Simulation summary

DFT-PBE predicts that MgZnAl4O8 (space group I-4m2) has an a-axis length of 5.779 Å and a cell length c of 8.171 Å.
DFT-PBEsol predicts that the (100) surface of orthorhombic TiNiSi (space group Pnma) (12.3 Å film) has a work function of 4.55 eV.
HSE06@PBE gives the w-AlN(10-10) surface (10.9 Å film) a theoretical lowest direct bandgap of 3.949 eV. As measured, bulk AlN (P63mc) has a band gap of 6.3 eV (direct).
SevenNet-0+D3(BJ) (machine-learned potential) predicts that ScInGeSiO7 (space group P1) has a bulk modulus of 138 GPa.
DFT (LDA) predicts that a 2D form of Cr2Cl3Br3 (space group R3) (1 layer) has a theoretical E_gap of 1.38 eV.
DFT (LDA) gives the Ti2O3(0001) surface (space group R-3c) (11.5 Å film) a surface formation energy of 2.11 J m⁻².
DFT-PBEsol gives CoNi2Si6 (space group Immm) an enthalpy of formation of -0.52 eV atom⁻¹.
PET-OMat-S+D3(BJ) (machine-learned potential) predicts that HfZrS4 (space group P-1) has a GH of 28.22 GPa, a Young's modulus (Voigt–Reuss–Hill average) of 69.13 GPa and a Hill-averaged Poisson ratio of 0.225.
DFT-PBEsol gives the Li2NbBiO6(11-20) surface (space group R-3) (5.2 Å film) an electron affinity (EA) of 5.61 eV.
revPBE gives the SrPtAs(11-20) surface (space group P63/mmc) (6.5 Å film) (remark: doubtful) a density of electronic states g(E) within roughly 0.4 eV on either side of the Fermi level of 0.889 states/eV per atom.
WC gives the Al2AsSb(11-20) surface (space group R3m) (6.2 Å film) (remark: doubtful) a work function of 4.98 eV.
mBJ gives O substituting for N (site 4 of 4) in GeSi2N4 (space group R3m) (1 in 16) a theoretical largest gap near EF of 2.961 eV and a theoretical occupied-unoccupied gap of 0.000 eV.
DFT-PBEsol predicts that perovskite KNiF3 (space group Pm-3m) has a net spin moment of 0.40 μ_B/atom.
DFT-PBEsol predicts that a neutral Si-on-Sn antisite in Mg2SnSiN4 (space group I-4) (32-atom cell) has a theoretical largest gap near EF of 2.250 eV and a theoretical occupied-unoccupied gap of 2.250 eV.
DFT-PBE gives a gallium atom occupying a tin lattice site in Ti2CSn MAX phase (1 in 8) a density of electronic states g(E) within roughly 0.4 eV on either side of the Fermi level of 0.456 states/eV per atom.
BLYP predicts that the Ga5PAs2Sb2(100) surface (space group Imm2) (4.2 Å film) has an E_vac − E_VBM of 4.72 eV.
PBE+U gives KRb2AgCr2O8 (space group P-3m1) (remark: doubtful) a CBM effective mass of 5.13 m_e.
DFT-PBEsol predicts that Na4BaS2I2 (space group P4/mmm) has a relative permittivity εr (electronic contribution, averaged over directions) of 3.552 and a directionally averaged long-wavelength refractive index of 1.885.
rev-vdW-DF2 predicts that an antimony atom occupying a tellurium lattice site in PtTe (space group R-3m) (12.5% Sb) has a density of electronic states g(E) within roughly 0.4 eV on either side of the Fermi level of 0.497 states/eV per atom.
optB86b-vdW gives a 2D form of BiSbSTe2 (space group R3m) (1 layer) (remark: doubtful: it includes the strain energy of another functional's geometry) an enthalpy of formation of -0.14 eV atom⁻¹.
DFT (LDA) predicts that SiGe7 (space group P-43m) has a polycrystalline transverse sound velocity of 3.330 km s⁻¹ and a Debye characteristic temperature from elastic data of 393.6 K.
HSE06@PBE predicts that the TlSe-type TlInS2(100) surface (space group I4/mcm) (11.6 Å film) has a theoretical E_gap of 1.67 eV. Experiment gives bulk TlInS2 (layered, C2/c) a band gap of 2.28 eV (fundamental absorption edge).
DFT-r2SCAN gives a boron atom occupying a carbon lattice site in Zr2CN (space group R-3m) (25% B) a density of electronic states g(E) within roughly 0.4 eV on either side of the Fermi level of 0.228 states/eV per atom.
DFT-PBEsol gives the HgCdS2(10-10) surface (space group P63mc) (7.2 Å film) an E_vac − E_VBM of 5.68 eV.